{"formula": "Al₂MgO₄ spinel", "sg": "Fd-3m", "xc": "r2SCAN+rVV10", "mean atomic volume [Å³/atom]": 9, "experiment": "volume = 9.45 Å³/atom (diffraction)"}
{"formula": "rock salt EuSe", "xc": "vdW-DF2", "a-axis lattice constant [angstrom]": 6.293, "experiment": "a = 6.19 Å (NaCl type, 298 K)"}
{"formula": "CdCsInTe₃", "sg": "C2/c", "case": "cell and ions relaxed in r2SCAN+rVV10", "xc": "HSE06", "calculated electronic band gap [eV]": 2.1, "experiment": "band gap = 1.78 eV (monoclinic)"}
{"formula": "rock-salt SrS", "sg": "Fm-3m", "xc": "r2SCAN+D4", "Γ-point TO mode frequency [cm-1]": 188, "experiment": "zone-centre TO phonon = 194 cm⁻¹ (NaCl type)"}
{"formula": "tetragonal Mn₂Sb", "sg": "P4/nmm", "xc": "rVV10", "net spin moment [μ_B/atom]": 0.5, "experiment": "saturation moment per atom = 0.627 μB (tetragonal)"}
{"formula": "TlBiS2", "sg": "R-3m", "xc": "PBE", "calculated electronic band gap [eV]": 0.5, "experiment": "band gap = 0.4 eV"}
{"formula": "hexagonal GaN", "xc": "PBEsol, at 300 K with vibrations, on the crystal relaxed again in that", "mean atomic volume [Å³/atom]": 11, "experiment": "volume = 11.52 Å³/atom (diffraction)"}
{"formula": "orthorhombic Sb₂Se₃", "sg": "Pnma", "xc": "RPBE", "remark": "it relaxed far from the starting structure", "formation enthalpy [eV/atom]": -0.2, "experiment": "formation enthalpy = -127.9 kJ/mol, or -0.2651 eV/atom (powder, 298.15 K, direct-synthesis block calorimetry)"}
{"formula": "ceria (CeO₂)", "sg": "Fm-3m", "xc": "HSE06+D3", "calculated electronic band gap [eV]": 3.7, "experiment": "band gap = 3.25 eV (fluorite, powder, diffuse reflectance)"}
{"formula": "BaMnO₃", "sg": "P6₃mc", "xc": "r2SCAN+rVV10", "cohesive energy E_coh [eV/atom]": 5.54}
{"formula": "W5B21", "sg": "P63/m", "xc": "BLYP", "formation enthalpy [eV/atom]": -0.2}
{"formula": "inverse spinel Fe₂O₄Ti", "sg": "Imma", "xc": "r²SCAN", "formation enthalpy [eV/atom]": -2.1, "experiment": "Fe2O4Ti (ulvöspinel, Fd-3m): formation enthalpy = -1493.8 kJ/mol (298.15 K)"}
{"formula": "tetragonal BaC2", "sg": "I4/mmm", "xc": "MACE-MPA-0 (a learned potential that was trained on PBE), at its own relaxed structure and not DFT's", "formation enthalpy [eV/atom]": 0.1, "experiment": "formation enthalpy = -74.9 kJ/mol (298.15 K)"}
{"formula": "lacunar spinel GaSe₈V₄", "sg": "F-43m", "xc": "r²SCAN", "a-axis lattice constant [angstrom]": 10.202, "experiment": "a = 10.135 Å (diffraction)"}
{"formula": "Bi2MoO6", "sg": "P21/c", "xc": "r2SCAN0", "calculated electronic band gap [eV]": 4.9, "experiment": "Bi2MoO6 (orthorhombic gamma phase (Aurivillius), Pca21): band gap = 2.73 eV (powder, UV-Vis diffuse reflectance)"}
{"formula": "zero-dimensional perovskite Br₆Cs₄Pb", "sg": "R-3c", "xc": "r2SCANh", "calculated smallest valence-to-conduction band separation at the same k-point [eV]": 4.86, "experiment": "optical gap = 3.6 eV (powder, 295 K, diffuse reflectance)"}